Simulation summary

DFT (PBEsol) predicts that a (0001) film of AsTe2 (about 11 Å thick) has a calculated energy band gap of 0.00 eV.
HSE06 hybrid DFT gives NiWO4(0 0 1) surface (space group P21/c, No. 14) (film 5.0 angstroms in thickness) a calculated energy band gap of 3.86 eV. When bulk NiWO4 (wolframite, P2/c) is measured, the band gap is 2.97 eV.
HISS+SOC gives LiLa2TaO6(11-20) surface (space group R-3, No. 148) (film 5.7 angstroms in thickness) a calculated energy band gap of 5.60 eV.
HSE06 hybrid DFT predicts that a (100) film of TaRuRhGe (about 8 Å thick, with Pt for the outermost Rh) has a calculated energy band gap of 0.00 eV.
HSEsol predicts that ZrRh2(1 0 0) surface (space group Pnma, No. 62) (film 11.1 angstroms in thickness) has a calculated energy band gap of 0.00 eV.
HSE06 hybrid DFT predicts that a thin film exposing the (110) face of InSb (ca. 8 Å thick, outermost antimony exchanged for phosphorus) has a calculated energy band gap of 0.00 eV.
r2SCAN+rVV10 predicts that a sheet of Sb2S3 (space group P21/m) (2 layers) has a calculated energy band gap of 1.27 eV. When bulk Sb2S3 (antimonite, Pnma) is measured, the band gap is 1.7 eV.
MS1 predicts that W2RuNi(1 0 0) surface (space group I4/mmm, No. 139) (film 3.8 angstroms in thickness) has a calculated energy band gap of 0.00 eV.
HSE06 hybrid DFT gives Fe5Pt4Ni (space group Pmmm, No. 47) a calculated energy band gap of 0.00 eV.
HSE12 predicts that KCrS2 (space group P-3m1, No. 164) has a calculated energy band gap of 2.72 eV.
BEEF-vdW predicts that InSbTe3 (space group Pnma, No. 62) has a calculated energy band gap of 0.47 eV.
r2SCAN+rVV10 predicts that La3Co (space group Pnma, No. 62) has a calculated energy band gap of 0.00 eV. Experimentally, La3Co (Pnma) has a band gap of 0 eV (D0_11, a metal, no gap).
DFT (PBEsol) predicts that Sc2S2Te(0 1 0) surface (space group Immm, No. 71) (film 7.6 angstroms in thickness) has a calculated energy band gap of 1.04 eV.
HSE03 gives the (101) surface of Ta5Rh4Pd (space group P4/mmm) (8.4 Å film) a calculated energy band gap of 0.00 eV.
HSE06 hybrid DFT gives the (001) surface of FeRh2Al8 (space group Immm) (5.3 Å film) (remark: not the ground state) a calculated energy band gap of 0.00 eV.
HSE06 hybrid DFT predicts that Y4Ga2O(1 0 0) surface (space group I4/mmm, No. 139) (film 4.5 angstroms in thickness) has a calculated energy band gap of 0.17 eV.
HISS gives CaNi2In2 (space group P-1) (remark: doubtful: it relaxed to a cell whose proportions differ from the given one's by over 8%) a calculated energy band gap of 0.00 eV.
r2SCAN+D4 predicts that CaMg2Zn9(1 0 0) surface (space group C2/m, No. 12) (film 4.2 angstroms in thickness) has a calculated energy band gap of 0.00 eV.
HSE06 hybrid DFT predicts that a thin film exposing the (110) face of La3Zn2Al (ca. 13 Å thick, outermost aluminum exchanged for gallium) has a calculated energy band gap of 0.00 eV.
HSE06 hybrid DFT predicts that the (110) surface of YScAuAg (space group P4mm) (7.3 Å film) has a calculated energy band gap of 0.00 eV.
HSE06 hybrid DFT predicts that InAl2B2As5(11-20) surface (space group R3m, No. 160) (film 3.8 angstroms in thickness) has a calculated energy band gap of 2.10 eV.
optPBE-vdW predicts that Ti3Sn(1 0 0) surface (space group I4/mmm, No. 139) (film 6.0 angstroms in thickness) has a calculated energy band gap of 0.00 eV.
HSE06 hybrid DFT predicts that BiInSe3(0 1 0) surface (space group Pnma, No. 62) (film 6.1 angstroms in thickness) has a calculated energy band gap of 2.24 eV. In experiments on BiInSe3 (alloy, R-3m), the band gap is 0.85 eV (film, optical).
HSE06 hybrid DFT predicts that the (110) surface of Ni3Te2Se4 (space group C2/m) (7.2 Å film) has a calculated energy band gap of 0.00 eV.